DFT results

crystal  space group  theory  formation energy [eV/atom]  experiment
Ca4Zn2N  I41/amd  r²SCAN  -0.48  -
ZrPd2  Immm  r²SCAN+rVV10  -0.78  -
Sr2ZnSbP  P-6m2  r²SCAN  -0.83  -
parkerite-type Ni3Bi2Se2  -  r²SCAN+rVV10  -0.25  -
Cu2HgSnTeSe3  Cm  r²SCAN+rVV10  -0.27  -
Mn3Co  Cmcm  r²SCAN  -0.11  -
ScAl3N4  Cm  r²SCAN  -1.62  -
W5Mo7  P2/m  r²SCAN  0.00  -
ZnCl2  I-42d  HSE06+D3  -1.35  formation enthalpy -415.3 kJ/mol, or -1.435 eV/atom (α, 298 K)
CaFeV(P2O7)2  P1  r²SCAN+U  -2.56  -
Al2Si2O7  C2/c  r²SCAN  -3.15  Al2Si2O7 (phase not stated): formation enthalpy -767.5 kcal/mol, or -3.026 eV/atom (298 K)
B27 YCu  -  r²SCAN+rVV10  -0.23  YCu (Pm-3m): formation enthalpy -39 kJ/mol
La2Si3O9  P-1  r²SCAN+rVV10  -3.28  -
SrZn2O3  Immm  r²SCAN  -2.06  -
MgCd2S3  Cmc21  HSE06  -1.04  -
Y4CBi2  I4/mmm  r²SCAN+rVV10  -0.84  -
In2Nb3Se4S2  P-6m2  r²SCAN+rVV10  -0.94  -
DyNbO4  I41/a  r²SCAN  -3.48  -
La4Te7  P-4b2  r²SCAN+rVV10  -1.74  -
Hf2PdAu3  P4mm  r²SCAN  -0.72  -
SrCaSi  Pnma  vdW-DF-cx  -0.52  -
Sc2VO5  P1  r²SCAN  -3.40  -
ThTl3  Pm-3m  r²SCAN  -0.23  -
Sr2Ag5Al5  Pmmm  r²SCAN  -0.28  -